In the lab, Pt2Si (I4/mmm) shows a resistivity of 35.2 μΩ cm (film, 295 K, four-point probe). With r²SCAN, we obtain for Pt2Si [I4/mmm] (at 3 GPa) a phonon-limited resistivity at 300 K of 4.1 μΩ cm.
Calculations on Hf₃MoN₄ [P-6m2, No. 187] (on the lattice of Nb3MoN4) with r²SCAN yield a density of states within about 0.2 eV of the Fermi level of 0.473 states/eV per atom.
Calculations on AlBP₂ [P-4m2, No. 115] with LDA yield a lowest optical phonon at the zone centre (negative if imaginary) of 189.3 cm⁻¹.
As measured, unstrained La2O3 (P-3m1) has a band gap of 6.0 eV (approximate). Calculations on hexagonal La2O3 [P-3m1] (+1% uniaxial strain along [11-20], other dimensions held) with SCAN yield a calculated band gap of 4.18 eV.